First-principles data

[MACE-MPA-0 (machine-learned potential)] InAlN2 in P3m1: heat of formation = -0.6 eV/atom
[TPSS] Ag1 Mo1 in Cmmm: heat of formation = 0.5 eV/atom
[HSE06] B1 Mn6 N1 Zn2 in P4/mmm: maximum atom-resolved spin moment = 3.324 Bohr magnetons
[r2SCAN] Al3 N8 Ta3 in Pm: electron band mass = 1.00 mₑ
[HSE06@PBE] monoclinic lithium zirconate: calculated Eg^dir = 5.836 eV; vs experiment: smallest direct gap 5.5 eV (powder, UV-vis diffuse reflectance)
[PBE] WMo2 in P-3m1: average DOS within approximately ±0.2 eV of the Fermi level = 0.568 states/eV per atom, average electron speed at the Fermi level = 7.348 10⁵ m/s
[r2SCAN] C2 Fe1 Na2 O6 in R-3: maximum atom-resolved spin moment = 3.660 Bohr magnetons
[PBE] Ba2PtAuAs2 in P-6m2, +1.5% biaxial strain in the (11-20) plane, other dimensions held: mean distance to the closest neighbouring atom = 2.880 Å, shortest bond length from Pt to its first coordination sphere = 2.588 Å, maximum first-shell bond length around platinum = 2.606 Å
[r2SCAN] antiperovskite Sc3BPb, +4.5% shear strain between [110] and [001]: calculated band gap = 0.0 eV
[HSE06] Ge1 Si3 Sn2 in Imm2, +1.5% biaxial strain in the (001) plane (remark: doubtful: the step to a band edge, which was taken from another method's bands, may not hold here): calculated Eg^dir = 0.760 eV
[PBE] Fe3 Ga8 Lu3 in Immm: unit cell dimension a = 4.196 Å, b-axis lattice constant = 9.276 Å, cell parameter along the c axis = 12.17 Å
[PBEsol] Co1 Ge2 Pd1 Si2 in R-3m: average volume per atom = 15 Å3/atom